Simulation summary

PET-OMAD-S+D3(BJ) (machine-learned potential) predicts that trigonal Ba3S2Te (P-3m1) has an average volume per atom of 34 Å³/atom. DFT (PBEsol) predicts that orthorhombic titanium orthosilicate (C2221) has a lowest Γ-point phonon frequency excluding acoustic modes (imaginary reported as negative) of 20.04 cm-1, a mean clamped-ion dielectric constant of 2.598 and a zero-frequency electronic refractive index (directional average) of 1.612. DFT (PBEsol) gives tetragonal AsGa4P2Sb (P-4m2) (remark: without LO-TO splitting) an ω_max(Γ) of 351 cm-1. DFT (PBEsol) predicts that orthorhombic O8Si3Sn (Immm) has a mean clamped-ion dielectric constant of 3.771 and a zero-frequency electronic refractive index (directional average) of 1.942. r²SCAN+SOC predicts that Pd2Au (C2/c) has an average DOS within approximately ±0.2 eV of the Fermi level of 1.512 states/eV per atom and an E − E(I4/mmm) of 20.79 meV per atom. HSE06 hybrid DFT predicts that tetragonal CaPt2SnV (I-4m2) has an average DOS within approximately ±0.2 eV of the Fermi level of 0.405 states/eV per atom. DFT (PBEsol) gives tetragonal H2Hf2Pt (I4/mmm) a c33 of 240.6 GPa, a c44 of 58.33 GPa, a polarization-averaged intraband plasma energy of 5.437 eV, an ω_p (basal plane) of 5.731 eV, a ħω_p,c of 4.795 eV and a directionally averaged resistivity–mean free path product of 8.120 10⁻¹⁶ Ω m². SCAN predicts that cubic Pt3Rh (Pm-3m) (at 6 GPa) has an average volume per atom of 14 Å³/atom. r²SCAN+D3(BJ) predicts that rhombohedral O9Sr3W2 (R-3m) (remark: doubtful) has a hole conductivity effective mass (directional harmonic mean) of 1.494 m_e. PET-OMat-S (machine-learned potential) gives rhombohedral zinc cyanamide (R-3m) a G_VRH of 31.57 GPa, a polycrystalline Young's modulus (Hill) of 85.70 GPa, a c11 of 126.2 GPa, a c12 of 54.20 GPa, a c13 of 70.67 GPa and a c33 of 359.3 GPa. Experimentally, unstrained BN (F-43m) has a volume of 5.91 Å³/atom (diffraction). rev-vdW-DF2 predicts that rhombohedral boron nitride (+1.5% biaxial strain in the (0001) plane) has an average volume per atom of 9 Å³/atom. Measurements on unstrained ZnO (P63mc) find a band gap of 3.37 eV (300 K). HSE06 hybrid DFT gives BCT-zinc(II) oxide (+2.4% uniaxial strain along [001], other dimensions held) a calculated minimum vertical band gap of 2.338 eV. DFT (PBEsol) predicts that HfOSe (P4/nmm) has an average volume per atom of 14 Å³/atom. optB88-vdW gives cubic Cl6Cs2IrLi (Fm-3m) an electron effective mass of 0.78 m_e. r²SCAN+D3(BJ) predicts that rhombohedral GePTe3 (R-3) (-1.5% biaxial strain in the (0001) plane) (remark: doubtful: it relaxed to a cell whose proportions differ from the given one's by over 8%) has a lowest Γ-point phonon frequency excluding acoustic modes (imaginary reported as negative) of 26.68 cm-1. HSE06 hybrid DFT predicts that tetragonal GeSbZr (P4/nmm) (+2% uniaxial strain along [001], other dimensions held) has a calculated VBM–CBM gap of 0.0 eV.